Benchmark for EuAu3(CN)6·3H2O (P63/mcm)

### Volume
| source | value | notes |
|---|---|---|
| measured | 13.95 Å³/atom | 296 K, diffraction |
| r2SCAN+rVV10 | 13.03 Å³/atom | calculated |